Within TASK, MgSiNSb (space group P3m1) (+2% uniaxial strain along [0001], other dimensions held) is found to have a calculated smallest direct gap of 1.265 eV.
When unstrained TiO2 (anatase, I41/amd) is measured, the smallest direct gap is 3.98 eV (experiment quoted from earlier work). Within GW (G0W0 from PBE), TiO2 (space group P42/nmc) (on the lattice of ZrO2) is found to have a calculated smallest direct gap of 3.119 eV.
Within GGA-PBE, Cd$_{4}$Se$_{2}$STe (space group #25) is found to have a calculated smallest direct gap of 0.326 eV.
CoNi$_{4}$Si$_{10}$ (space group #71) was studied in GFN1-xTB (tight binding), where its volume equals 15 Å³/atom.
Within GGA-PBE, LaCu$_{2}$ (space group #191) is found to have a density of states within about 0.2 eV of the Fermi level of 0.638 states/eV per atom and a mean Fermi velocity of 5.252 10⁵ m/s.
KFeP$_{3}$O$_{9}$ (space group #146) was studied in PBE+U, where its volume equals 16 Å³/atom.
HfZrGe2O8 (space group I-4m2) was studied in GGA-PBE, where its electron effective mass equals 0.49 m_e.
As measured, unstrained Te (hexagonal, P3121) has a density of 6237 kg/m³, or 6.237 g/cm³ (298 K). As measured, unstrained Te (selenium type, hexagonal, P3121) has a = 4.457, c = 5.929 Å. trigonal Te (space group #152) (biaxially strained by -1% in the (0001) plane) was studied in GGA-PBE, where its lattice constant a equals 4.471 Å, its lattice constant c equals 5.992 Å, its density equals 6.128 g/cm³, its mean distance to the nearest neighbour equals 2.898 Å, its shortest distance from Te to its first shell of neighbours equals 2.898 Å and its longest distance from Te to its first shell of neighbours equals 2.898 Å.